Formula & Symmetry & System & Theory & Remark & Result & experimental value \\
\hline
AlIn$_4$N$_5$ & R3m, No. 160 & - & r²SCAN & without LO-TO splitting & top zone-centre optical mode 761 cm-1 & - \\
F$_2$GePb$_2$Te$_2$ & P$\bar{4}$m2, No. 115 & - & r²SCAN & without LO-TO splitting & top zone-centre optical mode 230 cm-1 & - \\
Ag$_5$Cr & Cmmm, No. 65 & - & AM05 & doubtful: it includes the strain energy of another functional's geometry & ΔE$_f$ 0.22 eV atom⁻¹ & - \\
CaCu & Cmcm & on the lattice of CaAu & r2SCAN+SOC & - & mean density of states in a window of roughly ±0.2 eV centred on E$_F$ 0.518 states/eV per atom; average Fermi velocity 5.872 10⁵ m/s & - \\
SeZn & - & +0.5% uniaxial strain along [110] & GGA-PBEsol & without LO-TO splitting & top zone-centre optical mode 210 cm-1 & unstrained SeZn (zinc blende, F-43m): highest zone-centre phonon 205 cm⁻¹ (powder, 300 K, Raman scattering) \\
AgCNS & R3m, No. 160 & - & GGA-PBEsol & - & ΔE$_f$ 0.28 eV atom⁻¹ & AgCNS (C2/c): formation enthalpy 21 kcal/mol \\
CoMo$_2$Ti$_3$ & P4/mmm, No. 123 & - & EAM (force field) & - & single-crystal elastic constant C44 91.18 GPa; ν (Hill average) 0.308; longitudinal sound velocity v$_l$ (polycrystalline) 5.957 km/s; transverse acoustic velocity v$_T$ in polycrystalline form 3.136 km/s; Debye characteristic temperature from elastic data 415.6 K & - \\
CoIrSi$_2$ & P2$_1$, No. 4 & - & rSCAN & doubtful: it includes the strain energy of another functional's geometry & ΔE$_f$ -0.51 eV atom⁻¹ & - \\
B$_2$S$_3$ & Cmc2$_1$, No. 36 & +1% uniaxial strain along [100], other dimensions held & GGA-PBEsol & - & theoretical direct gap E$_g$,dir 1.873 eV & - \\
L21 AlCo$_2$Mn & - & +0.8% biaxial strain in the (001) plane & r²SCAN & - & magnetization M 1.04 μ_B/atom & unstrained AlCo2Mn (Fm-3m): saturation moment per atom 0.99 μB (polycrystal, 5 K, SQUID magnetometry) \\
BTa & Cmcm, No. 63 & +1.6% biaxial strain in the (001) plane & HSE & - & theoretical energy band gap 0.00 eV & unstrained BTa (Cmcm): band gap 0 eV (a metal, no gap) \\
double perovskite Ba$_2$NbO$_6$Sc & - & at 16 GPa & PET-OMat-S (machine-learned potential) & - & average lattice thermal conductivity at room temperature 9.152 W m-1 K-1; lattice thermal conductivity (κ$_{xx}$ + κ$_{yy}$ + κ$_{zz}$)/3 at room temperature with one isotope per element 9.183 W m-1 K-1 & - \\
Al1 Bi2 Ga2 P1 & Imm2 & - & r²SCAN & - & ΔE$_f$ -0.12 eV atom⁻¹ & - \\
GaAl5Sb6 & P-4m2 & - & GGA-PBEsol & - & lowest Γ-point phonon frequency excluding acoustic modes (imaginary reported as negative) 43.32 cm-1; average lattice thermal conductivity at room temperature 30.92 W m-1 K-1; 300 K lattice thermal conductivity (LTC) transverse to the c axis 33.01 W m-1 K-1; c-axis phonon thermal conductivity κ$_{ph}$ at room temperature 26.75 W m-1 K-1; lattice thermal conductivity (κ$_{xx}$ + κ$_{yy}$ + κ$_{zz}$)/3 at room temperature with one isotope per element 31.41 W m-1 K-1 & - \\
B$_3$NP$_2$ & Imm2, No. 44 & -1.5% uniaxial strain along [010] & DFT-LDA & - & average volume per atom 9.3 Å³ per atom & - \\
SSeV & P3m1, No. 156 & on the lattice of HfSSe & MS-B86bl & - & magnetization M 0.36 μ_B/atom & - \\
CuRu$_4$Ta$_3$ & Pmmm, No. 47 & +3% uniaxial strain along [001] & HSE & - & theoretical energy band gap 0.00 eV & - \\
Ca$_3$GaO & Pm$\bar{3}$m, No. 221 & -0.8% biaxial strain in the (001) plane & r²SCAN & without LO-TO splitting & top zone-centre optical mode 324 cm-1 & - \\
MoNV & P4/nmm, No. 129 & on the lattice of TaMoN & HSE & - & theoretical energy band gap 0.00 eV & - \\
B2 RuTi & Pm$\bar{3}$m, No. 221 & - & optB86b-vdW+SOC & - & theoretical energy band gap 0.00 eV & band gap 0 eV (B2, a metal, no gap) \\
Ga$_2$In$_2$NSb$_3$ & P3m1, No. 156 & +2.4% shear strain between [11-20] and [0001] & PET-MAD-S 1.6 (machine-learned potential) & - & energy difference ΔE with respect to the unstrained lattice 1.067 meV/atom; τ 0.533 GPa & - \\
Ag$_2$Rh & I4/mmm, No. 139 & - & vdW-DF2 & - & magnetization M 0.22 μ_B/atom & - \\
I$_3$SnTl & R$\bar{3}$, No. 148 & - & r2SCAN+rVV10 & - & average electron effective mass 0.55 m₀ & - \\
AuPd$_2$Sc$_3$ & P4/mmm, No. 123 & - & MACE-MPA-0 (machine-learned potential) & - & single-crystal elastic constant C44 40.12 GPa; ν (Hill average) 0.337; longitudinal sound velocity v$_l$ (polycrystalline) 4.114 km/s; transverse acoustic velocity v$_T$ in polycrystalline form 2.038 km/s; Debye characteristic temperature from elastic data 256.5 K & - \\